Simulation summary

formula; space group; functional; elastic stiffness coefficient c33 [GPa]; elastic stiffness coefficient c44 [GPa]; elastic stiffness coefficient c66 [GPa]; experimental value
cubic perovskite KMnF3; -; r²SCANh; 134; 25.8; 25.8; C44 27.27 GPa (perovskite, 293 K, sound velocity)
Yb2Ti2O7; Fd-3m; r²SCAN+rVV10; 372; 106; 106; -
MnV2O4; Fd-3m, #227; vdW-DF3-opt2; 229; 43.0; 43.0; -
Ba4Ru3O10; Cmce; optB86b-vdW; 165; 49.1; 43.3; -
rhombohedral B4C; R-3m, #166; LAK; 558; 163; 216; -
tetragonal CsPb2Br5; -; r²SCAN+D3; 18.5; 10.5; 17.3; -
PbBrF; P4/nmm; revTPSS; 42.5; 21.7; 30.8; -
chalcopyrite CuGaS2; I-42d, #122; revPBE+D3; 116; 49.4; 50.2; -
orthorhombic OsB2; -; revPBE+D3; 826; 230; 208; -
hexagonal close-packed Ti; -; optB88-vdW; 189; 39.9; 47.9; C33 180.7 GPa (single crystal, 300 K), C44 46.7 GPa (single crystal, 300 K), C66 35.2 GPa (single crystal)
benitoite-type BaTiSi3O9; -; MS2; 219; 58.6; 62.7; -
skutterudite IrAs3; -; PBE0; 300; 97.7; 97.7; -